| Compound | Symmetry | Case | Functional | Remark | Result | experiment |
|---|---|---|---|---|---|---|
| Ge5SiN8 | R-3m | +1.5% biaxial strain in the (0001) plane | PET-OMat-S+D3(BJ) (machine-learned potential) | - | energy relative to the unstrained cell 7.852 meV/atom; mean in-plane stress, positive in tension 8.169 GPa | - |
| ordered ZrGe₀.₅Si₀.₅O₄ | I4̄ | uniaxial strain ∥ [001]: -3.6%, transverse dimensions constant | PBEsol | doubtful | hole mass (harmonic mean over directions) 2.411 m_e | - |
| I-gold(I) bromide | - | - | PBE+D3(BJ) | doubtful | lattice constant c 9.070 Å; mean distance to the nearest neighbour 2.433 Å | a = 6.94, c = 9.252 Å (diffraction) |
| HfSeTe | C2/m | -0.5% [010] uniaxial strain | PBE+D3(BJ) | - | longest distance from Te to its first shell of neighbours 2.885 Å; mean transverse strain 0.084 % | - |
| ordered KLi₄Ta₀.₅Nb₀.₅O₅ | P1 | (010)-plane biaxial strain: -0.8% | optB88-vdW | - | hole mass (harmonic mean over directions) 2.158 m_e | - |
| ZrHfMoSi6 | P2 | - | MACE-MPA-0 (machine-learned potential) | - | lowest optical phonon at the zone centre (negative if imaginary) 110.2 cm⁻¹ | - |
| RuNbO₄ | Cmmm | - | MACE-MPA-0 (machine-learned potential) | without LO-TO splitting | top optical phonon 609 cm⁻¹ | - |
| CdSc₂O₄ | Fd3̄m | - | TPSS | - | mean electron mass 0.36 electron masses | - |
| TiMn₄Al₈ | I4/mmm | - | PBE | - | volume 14.0 Å³ per atom | - |
| NaAuO | P4/mmm | - | PBE | - | volume 16.4 Å³ per atom | - |
| FeMnCdPb | P4mm | at 3 GPa | PBEsol | - | change in volume -3.364 % | - |
| La2YLuO6 | P3m1 | - | AM05 | - | mean electron mass 1.05 electron masses | - |